Compound  Symmetry  Case  Functional  Remark  Result  observed
Ca$_6$MnN$_5$  No. 193  ↑↓↑↓ spin stacking of (0001) planes  PBE  -  maximum spin magnetic moment on a single atom 1.718 μ_B  -
CrBr3  R-3  -  rVV10  -  maximum spin magnetic moment on a single atom 2.767 μ_B  ordered moment 2.83 μB (rhombohedral BiI3 type, for Cr, polarized neutron diffraction)
BaNiF$_4$ (barium nickel tetrafluoride)  No. 36  uniaxially strained by +0.75% along [100]  PBEsol  -  maximum spin magnetic moment on a single atom 1.682 μ_B; E$_{strained}$ − E$_{unstrained}$ 0.211 meV atom⁻¹; uniaxial tensile stress (negative in compression) 0.736 GPa  unstrained BaNiF4 (orthorhombic, Cmc21): ordered moment 1.96 μB (for Ni, 4.2 K)
Rb2V5O13  I4mm  -  PBE+U  -  maximum spin magnetic moment on a single atom 0.980 μ_B  -
CuCl$_2$ (copper dichloride)  -  2D sheet, uniaxial strain of +3% in the sheet plane, transverse to the shortest primitive vector  PBEsol+U  doubtful: it relaxed to a cell whose proportions differ from the given one's by over 8%  maximum spin magnetic moment on a single atom 0.556 μ_B; E$_{strained}$ − E$_{unstrained}$ 0.992 meV atom⁻¹; 2D uniaxial stress σ (positive in tension) 0.320 N/m  -
EuLa$_4$Zn$_2$Bi  No. 140  -  PBE+U  -  maximum spin magnetic moment on a single atom 6.760 μ_B  -
ordered TiTa$_{0.5}$Nb$_{0.5}$O$_4$  No. 30  -  PBEsol  -  maximum spin magnetic moment on a single atom 0.415 μ_B  -
Rb$_4$NiSi$_2$O$_7$  No. 2  -  r2SCAN  -  maximum spin magnetic moment on a single atom 1.610 μ_B  -
Mn$_3$VGeO$_7$  No. 173  -  r2SCAN  -  maximum spin magnetic moment on a single atom 4.500 μ_B  -
MgFeGeO$_4$  No. 62  -  PBE+U  -  maximum spin magnetic moment on a single atom 3.750 μ_B  -
Gd$_2$SiMoO$_8$  No. 82  -0.75% (001) biaxial strain  PBEsol  -  maximum spin magnetic moment on a single atom 6.786 μ_B; E$_{strained}$ − E$_{unstrained}$ 1.440 meV atom⁻¹; mean in-plane stress σ$_∥$ (positive = tensile) -2.333 GPa  -
MnZnS2  Cm  +2% biaxial strain in the (010) plane, other dimensions held  HSE06  -  maximum spin magnetic moment on a single atom 4.386 μ_B  -
Eu$_3$SrTa$_4$O$_{14}$  No. 71  -  PBE+U  -  maximum spin magnetic moment on a single atom 6.730 μ_B  -
FeCo  No. 221  fixed TiCo cell  PBE+SOC  -  maximum spin magnetic moment on a single atom 2.988 μ_B  unstrained FeCo (CuZn type, Pm-3m): ordered moment 3 μB (for Fe, ordered state)
Li$_2$VO$_3$  No. 9  ↑↓↑↓ spin stacking of (001) planes  r2SCAN  -  maximum spin magnetic moment on a single atom 0.721 μ_B  -
BiFeAl2O6  R3  -  PBE  not the ground state  maximum spin magnetic moment on a single atom 3.776 μ_B; hole effective mass (harmonic mean over directions) 1.636 m_e  -